compound; space group; system; theory; result; expt.
chalcopyrite zinc germanium arsenide; -; -; PET-MAD-S 1.6 (machine-learned potential); "mean lattice thermal conductivity at 300 K 21.38 W/(m K); lattice thermal conductivity across the c axis at 300 K 21.32 W/(m K); lattice thermal conductivity along the c axis at 300 K 21.51 W/(m K); mean lattice thermal conductivity at 300 K with a single isotope of each element 22.23 W/(m K)"; thermal conductivity 0.114 W/(cm K), or 11.4 W/(m K) (chalcopyrite), thermal conductivity 11.3 W/(m K) (298 K)
Sn3SeTeS; C2; -; r²SCAN; "mean distance from Te to its 6 nearest neighbours 3.144 Å; mean distance from S to its 6 nearest neighbours 2.995 Å"; -
AcCsF4; P4/mmm; -; rSCAN; volume 20.9 Å³/atom; -
PbZrHf2Se8; P3m1; -; rVV10; "elastic constant C33 38.68 GPa; elastic constant C44 5.65 GPa; Poisson's ratio (Hill average) 0.298"; -
V2O5; P-1; at 6 GPa; HISS; highest zone-centre vibration of the computed cell 1128 cm⁻¹; -
YAg2RbCl6; R-3; -; GGA-PBEsol; theoretical smallest direct gap 3.154 eV; -
GaAl2InP3As; Amm2; -; r²SCAN; theoretical band gap 1.69 eV; -
ZrTe (zirconium monotelluride); P4/nmm; -1.2% biaxial strain in the (001) plane; optB88-vdW; volume 26.3 Å³/atom; unstrained ZrTe (P-6m2): volume 23.63 Å³/atom (diffraction)